{"compound": "Ta2MoB4 (tantalum molybdenum boride)", "space_group": "Immm", "method": "DFT (PBEsol)", "bulk modulus [GPa]": 311}
{"compound": "Hf3V2CN4", "space_group": "P3m1", "method": "hybrid DFT (HSE06)", "remark": "doubtful", "formation energy [eV per atom]": -0.98}
{"compound": "Mg2Cd3Se5", "space_group": "R-3m", "method": "DFT (r2SCAN)", "density [g/cm³]": 5.886, "mean distance to the nearest neighbour [Å]": 2.793, "lattice constant a [Å]": 3.962, "lattice constant c [Å]": 48.61, "mean distance from the Se site to its 6 nearest neighbours [Å]": 2.803}
{"compound": "Ru2TiMoSi4 (ruthenium titanium molybdenum silicide)", "space_group": "Pm", "method": "MACE-MPA-0 (machine-learned potential)", "formation energy [eV per atom]": -0.45}
{"compound": "NbCuNi6 intermetallic", "space_group": "Cmmm", "system": "(001)-plane biaxial strain: -3%, cell clamped out of plane", "method": "DFT (PBEsol)", "remark": "without LO-TO splitting", "highest zone-center phonon frequency [cm⁻¹]": 327}
{"compound": "titanium(IV) oxide(B)", "space_group": "C2/m", "system": "+1% [001] uniaxial strain", "observed": "unstrained TiO2 (P42/mnm): volume 10.41 Å³/atom (diffraction)", "method": "GFN1-xTB (tight binding)", "volume [Å³ per atom]": 10.6}
{"compound": "TiGeO4", "space_group": "Pmc21", "method": "DD-r²SCANH", "computed smallest direct gap [eV]": 5.688}
{"compound": "Hf2ZrRh", "space_group": "P4/mmm", "system": "+1.6% uniaxial strain along [110], other dimensions held", "method": "DFT (PBEsol)", "remark": "without LO-TO splitting", "highest zone-center phonon frequency [cm⁻¹]": 184}
{"compound": "half-Heusler HfRhSb", "space_group": "F-43m", "method": "mTASK", "computed band gap [eV]": 1.43}
{"compound": "V10CuAg intermetallic", "space_group": "C2/m", "method": "DFT (r2SCAN)", "mean distance from Ag to its 14 nearest neighbours [Å]": 2.802, "mean distance from Cu to its 14 nearest neighbours [Å]": 2.787}
{"compound": "Hf3Ru2Au intermetallic", "space_group": "P4/mmm", "method": "DFT (PBEsol)", "volume [Å³ per atom]": 17.4}
{"compound": "MoTa2V3C3 (molybdenum tantalum vanadium carbide)", "space_group": "P3m1", "method": "DFT (PBEsol)", "density of states within about 0.2 eV of the Fermi level [states/eV per atom]": 0.442, "shear modulus (Hill average) [GPa]": 132.0, "Young's modulus (Hill average) [GPa]": 337.2, "elastic constant C11 [GPa]": 482.0, "elastic constant C12 [GPa]": 142.2, "elastic constant C13 [GPa]": 137.0}